First-principles data

At the PBEsol+D3(BJ) level, Al3BP4 (Pmm2) shows a calculated lowest direct band-gap energy E_dir of 0.871 eV.
At the r2SCAN+D3(BJ)-ATM level, Mg2H2O3 (P-3m1) shows a calculated lowest direct band-gap energy E_dir of 4.783 eV.
At the HSEsol level, galena (PbS) (Fm-3m) (-1.5% uniaxial strain along [110]) shows a calculated lowest direct band-gap energy E_dir of 0.664 eV. In the lab, unstrained PbS (rocksalt, Fm-3m) shows a smallest direct gap of 0.41 eV (300 K, direct).
According to B3PW91, BaBiO2Br (I4mm) (on the lattice of BaBiO2I) has a calculated lowest direct band-gap energy E_dir of 3.767 eV.
At the DD-PBE0 level, Ba2Cd4P2SbAs (I4mm) shows a calculated lowest direct band-gap energy E_dir of 0.790 eV.
According to DFT-PBEsol, La2GeMoO8 (I-4) (+0.8% biaxial strain in the (001) plane) has a calculated lowest direct band-gap energy E_dir of 2.697 eV.
At the DFT-HSE06 level, Cd4HgS3Te2 (R3m) (shear strain of +2.25% between the [11-20] and [1-100] directions) shows a calculated lowest direct band-gap energy E_dir of 0.289 eV, a strain-induced change in total energy of 1.022 meV atom⁻¹ and a tangential stress of 0.472 GPa.
At the DFT (LDA) level, MgZrIrGa (F-43m) shows a calculated lowest direct band-gap energy E_dir of 1.252 eV.
According to B3PW91, K2AgSb (Cmcm) (ε_[100] = -1.5%, uniaxial) has a calculated lowest direct band-gap energy E_dir of 2.383 eV, a strain-induced change in total energy of 0.935 meV atom⁻¹ and a uniaxial stress (+ tensile, − compressive) of -0.553 GPa.
According to DFT-HSE06, Ba4N2HBr (R-3m) has a calculated lowest direct band-gap energy E_dir of 2.055 eV.
At the DFT-HSE06 level, ZrSe2 (C2/m) shows a calculated lowest direct band-gap energy E_dir of 1.335 eV. In experiments on ZrSe2 (P-3m1), the smallest direct gap is 1.61 eV.
At the RS-DDH level, YScIn2N4 (P-42m) shows a calculated lowest direct band-gap energy E_dir of 2.521 eV.